Computed values

compound; space group; case; lab value; method; result
Ge: germanium with 1 O, 2 P and 1 H added, and 2 Ge removed, in charge state +1, structure be936c; -; -; -; r2SCAN; energy from the start 0.44 eV
Ce1 La2 O5; R-3m; -; -; r2SCAN; net moment 0.0 μB per atom
Ag1 Ba2 In1 Te4; I-42m; -; -; r2SCAN; net moment 0.0 μB per atom
wurtzite ZnS; P63mc; -; "density = 4.09 g/cm³ (wurtzite 2H, X-ray density); ZnS (phase not stated): cohesive energy = 145.8 kcal/mol (atomization energy per formula unit)"; r2SCAN; "density 4.13 g/cm³; energy above competing phases -597 meV/atom; cohesive energy 3.19 eV/atom"
CoNiSi; Pnma; -; -; r2SCAN; "largest atomic moment 0.56 μB; magnetisation 0.23 T; size of the spin polarisation at Fermi level 37 %; lead of parallel spins over the best other order 7 meV per magnetic atom"
MoSe2: monolayer MoSe2 with 1 C, 1 O and 1 H added, and 1 Se removed, structure d8c86e; -; -; -; our DFT code (PBEsol); energy from the start -0.68 eV
CaWO4; I41/a; -; formation enthalpy = -1645 kJ/mol (298 K, Barin's thermochemical tables); PBE; energy of formation -2.7 eV per atom
La1 Mg1 Si1; I4/mmm; -; -; r2SCAN; "density 4.26 g/cm³; cohesive energy 4.02 eV/atom; states at Fermi level 0.428 per eV per atom"
As2 I3 Si3; P312; -; -; HSE06+D3; energy of formation -0.2 eV per atom
Si: the Si(001) surface with 1 Br, 1 Cl, 1 Si and 1 H added, structure a00e02; -; -; -; our DFT code (PBEsol); energy from the start -0.31 eV
ZnTe:Li (N_Li = 10^17 cm⁻³, T_growth = 800 °C, anion share = 1); -; -; -; VASP (PBEsol with hybrid band edges); "log10 of the holes per cm³ 17.35; log10 of the compensating charge per cm³ 15.18; log10 of the solubility per cm³ 20.68; supersaturation -0.814 eV"
Al PKA in GaAs (ε = +0.3%); -; -; -; PBEsol Born-Oppenheimer dynamics; displacement threshold 7.67 eV
Mg4 P6 Rh7; Im-3m; -; -; r2SCAN; net moment 0.0 μB per atom
Ca1 Cl6 Pb1; P312; -; -; r²SCAN+rVV10; volume 29 Å³ per atom
Ag2 Ca3 Si4; P-62m; (10-10) surface plane; -; r2SCAN; work function 3.6 eV
defect chalcopyrite mercury gallium selenide; I-4; -; -; optB86b-vdW; volume 26 Å³ per atom